Compound & Symmetry & System & Method & Remark & Result & experiment \\
\hline
Ba2ErBiO6 & Fm-3m & - & MACE-MPA-0 (machine-learned potential) & - & formation enthalpy -2.59 eV/atom & - \\
WNi6Zn & P4/mmm & +2% biaxial strain in the (001) plane & HSE06 & - & minimum optical phonon frequency ω_min at the Γ point (imaginary modes negative) 122.6 cm-1 & - \\
K2ThI6 & P-31m & - & PET-OMat-S+D3(BJ) (machine-learned potential) & - & formation enthalpy -1.64 eV/atom & - \\
CsRb5Au2Br4 & C2/m & - & r2SCAN & - & average high-frequency dielectric constant 2.783; mean long-wavelength refractive index 1.668 & - \\
VP4 & C2/c & -0.8% biaxial strain in the (100) plane & r2SCAN & without LO-TO splitting & highest optical phonon frequency at Γ 503 cm-1 & - \\
LaCu4In & F-43m & - & PBEsol & doubtful: the gap is so narrow that the bands may be crossed or inverted & calculated lowest direct band-gap energy E_dir 0.590 eV & - \\
AuAsTe4 & C2/m & P = 4.5 GPa & r2SCAN & - & minimum optical phonon frequency ω_min at the Γ point (imaginary modes negative) 54.52 cm-1 & - \\
cubic Laves phase NbCr2 & - & -2.4% uniaxial deformation along [110] & r2SCAN & - & minimum optical phonon frequency ω_min at the Γ point (imaginary modes negative) 195.2 cm-1 & - \\
MgPd4Zn2Ga & P4/mmm & - & BLYP & - & formation enthalpy -0.60 eV/atom & - \\
GaAlSb2S6 & R3m & - & SCAN & - & calculated electronic band gap 0.68 eV & - \\
LaCuGa2Al4 & P4/mmm & lattice fixed to that of LaAuGa2Al4 & r2SCAN & - & resistivity ρ at 300 K 24.6 μΩ cm & - \\
NaYSeTe & I2_12_12_1 & -0.8% (001) biaxial strain & r2SCAN & - & minimum optical phonon frequency ω_min at the Γ point (imaginary modes negative) 55.82 cm-1; average high-frequency dielectric constant 4.892; mean long-wavelength refractive index 2.212 & - \\
Na2HgSiSe4 & I-42m & - & PBEsol & - & max. Γ phonon freq. (computed cell) 428.4 cm-1 & - \\
MgZnO2 & P-6m2 & P = 8 GPa & HSE06 & - & calculated lowest direct band-gap energy E_dir 3.849 eV & MgZnO2 (alloy, P63mc): band gap = 4.5 eV (film) \\
In4NAs3 & Pmm2 & - & PBEsol & without LO-TO splitting & highest optical phonon frequency at Γ 470 cm-1 & - \\
Hf3Zn2CdGa6 & C2/m & - & PBEsol & - & calculated electronic band gap 0.00 eV & - \\